{"formula": "cubic SrTiO3", "sg": "Pm-3m", "case": "-3% biaxial strain parallel to (111), zero out-of-plane strain", "xc": "rigid-ion Morse (force field)", "remark": "without LO-TO splitting", "highest Γ-point phonon frequency [cm^-1]": 783, "lab value": "unstrained SrTiO3 (cubic perovskite, Pm-3m): highest zone-centre phonon 544 cm⁻¹ (single crystal, 300 K, infrared ellipsometry)"}
{"formula": "La2NiTi3O10", "sg": "I-4m2", "xc": "SevenNet-0 (machine-learned potential)", "atomic volume [Å³ per atom]": 12.5}
{"formula": "Ru2CoNi", "sg": "R-3m", "xc": "PBEsol", "calculated band-gap energy [eV]": 0.00}
{"formula": "InBN2", "sg": "R3m", "xc": "LDA", "calculated band-gap energy [eV]": 0.92}
{"formula": "Ti3W2VN6", "sg": "Amm2", "case": "at p = 4 GPa", "xc": "LDA", "atomic volume [Å³ per atom]": 9.1}
{"formula": "8H-ZnS", "sg": "P63mc", "case": "+1.2% isotropic strain within the (0001) plane", "xc": "PBEsol", "calculated band-gap energy [eV]": 1.99, "lab value": "unstrained ZnS (8H, P63mc): band gap 3.83 eV"}
{"formula": "ZrPb3S8", "case": "2D sheet", "xc": "LAK", "IP [eV]": 7.06}
{"formula": "Hf3Sb2S3", "sg": "P-62m", "xc": "PBE", "mass density [g/cc]": 7.859, "average distance from each atom to its closest neighbor [Å]": 2.630, "a-axis length [Å]": 7.301, "lattice parameter c [Å]": 4.006, "mean distance d_avg of the 6 nearest atoms from the Sb site [Å]": 3.019}
{"formula": "CaTi4O8", "sg": "R-3m", "xc": "r²SCAN", "electronic DOS in a window of about ±0.4 eV centered on the Fermi energy [states/eV per atom]": 0.456}
{"formula": "CoPSe3", "sg": "R-3", "xc": "r²SCAN", "remark": "doubtful: it includes the strain energy of another functional's geometry", "E_f [eV atom⁻¹]": -0.18}
{"formula": "BaRhAgAs2", "sg": "I-4m2", "case": "+3% biaxial strain parallel to (001), zero out-of-plane strain", "xc": "PBE", "electronic DOS in a window of about ±0.2 eV centered on the Fermi energy [states/eV per atom]": 0.693, "E(ε) − E(0) [meV/atom]": 15.62, "mean biaxial stress (tension positive) [GPa]": 3.561}
{"formula": "Sc4InN5", "sg": "C2/m", "xc": "r2SCAN+D3(BJ)-ATM", "calculated min. direct gap [eV]": 1.665}
{"formula": "InGaSe2", "sg": "P-6m2", "xc": "PBE+D3(BJ)", "hole effective mass (harmonic mean over directions) [m₀]": 0.163}
{"formula": "WTiC", "sg": "R3m", "xc": "optB88-vdW", "calculated band-gap energy [eV]": 0.00}
{"formula": "NbBiI", "sg": "P3m1", "xc": "PBEsol+SOC", "electronic DOS in a window of about ±0.2 eV centered on the Fermi energy [states/eV per atom]": 1.009, "average Fermi velocity [10⁵ m/s]": 2.621}
{"formula": "Ga3Al3Sb4As2", "sg": "Pmm2", "xc": "PET-OMat-S (machine-learned potential)", "remark": "without LO-TO splitting", "highest Γ-point phonon frequency [cm^-1]": 338}
{"formula": "Zn3Ga2O6", "sg": "R3m", "xc": "PBE", "θ_D^el [K]": 426.2}
{"formula": "ScBi2RuO6", "sg": "R3", "xc": "PET-OMat-S (machine-learned potential)", "remark": "without LO-TO splitting", "highest Γ-point phonon frequency [cm^-1]": 612}
{"formula": "WSSe", "case": "2D sheet, biaxial in-plane strain ε = -1.2%", "xc": "WC", "remark": "doubtful", "CBM depth below vacuum [eV]": 4.02}
{"formula": "CsPbI2Br", "sg": "P4/mmm", "xc": "PBEsol", "remark": "without LO-TO splitting", "highest Γ-point phonon frequency [cm^-1]": 100}
{"formula": "Li13Ge5", "sg": "P-3m1", "xc": "r²SCAN", "atomic volume [Å³ per atom]": 14.9}
{"formula": "SrPbTiSnO6", "sg": "R3m", "case": "-1.5% uniaxial strain parallel to [0001]", "xc": "PBE", "calculated band-gap energy [eV]": 2.81}
{"formula": "ordered WS0.5Se1.5", "sg": "Pmn21", "case": "-1.5% isotropic strain within the (001) plane", "xc": "LDA", "remark": "doubtful", "electron effective mass m* [m₀]": 0.41}
{"formula": "ordered W0.5Mo0.5SiC2", "sg": "P3m1", "case": "+0.5% isotropic strain within the (0001) plane", "xc": "LDA", "electronic DOS in a window of about ±0.2 eV centered on the Fermi energy [states/eV per atom]": 0.379}